Crystal  Space group  Case  Functional  Remark  Volume [Å³/atom]  observed
Cu₂CdTiS₂Se₂  Fmm2  -  HISS  -  21.8  -
LaCoGa₅  P4/mmm  -  PBEsol  -  18.0  -
Cd₆ZnSe₇  R3m  -  r²SCAN  -  27.9  -
ZrNbMoN₃  P3̄m1  -  optB86b-vdW  -  10.9  -
YCuAl  P-62m  -  rev-vdW-DF2  -  18.9  -
face-centered tetragonal indium metal  -  under uniaxial strain of +2% in the [001] direction  r²SCAN+SOC  -  26.3  unstrained In (I4/mmm): volume 26.02 Å³/atom (diffraction)
BaHOBr  P6₃mc  -  optB88-vdW  -  23.7  -
Rb₂MoCl₄Br₂  I4/mmm  -  HISS  -  31.0  -
ordered GaP₀.₅Sb₀.₅  P3m1  under uniaxial strain of -1% in the [11̄00] direction  PET-OMat-S (machine-learned potential)  -  25.2  -
Mg₂SCl₂  R3̄m  -  PET-OMat-S+D3(BJ) (machine-learned potential)  -  20.1  -
Sn5S4Se  R-3m  -  r²SCAN+rVV10  -  24.6  -
ordered Ba₀.₅Ca₀.₅AuAs  C2/m  -  PET-OMAD-S (machine-learned potential)  -  24.1  -
Cs₂RbI₃  P3̄m1  -  r²SCAN  -  56.2  -
Cd₂Si₂AsN₃  C2  -  r²SCAN  doubtful: it relaxed to a cell whose proportions differ from the given one's by over 8%  15.1  -
GaAlSb2  R3m  at 1 GPa  PBEsol  -  28.3  -
SrGeNb₂O₈  C2/m  -  r²SCAN  -  15.0  -
CTiV  P3̄m1  (4,4) superlattice  TM  doubtful: the cell isn't fully relaxed  11.8  -
ordered BaAs₀.₂₅P₂.₇₅  P1  -  HSE06  -  25.6  -
ordered Rb₀.₅Na₀.₅InSi  P4mm  -  r²SCAN  -  28.7  -
Y₄AsS₃  I4/mmm  -  optB88-vdW  -  22.1  -
fluorite-type strontium dichloride  -  -  r²SCAN  -  28.5  volume 28.23 Å³/atom (diffraction)
Cs₂MnF₂Cl₄  I4/mmm  -  WC  -  27.0  -
FrCs₂ScF₆  I4/m  -  r²SCAN  -  22.4  -
rutile molybdenum(IV) oxide  -  -  MACE-MPA-0 (machine-learned potential)  -  12.2  volume 11.02 Å³/atom (diffraction)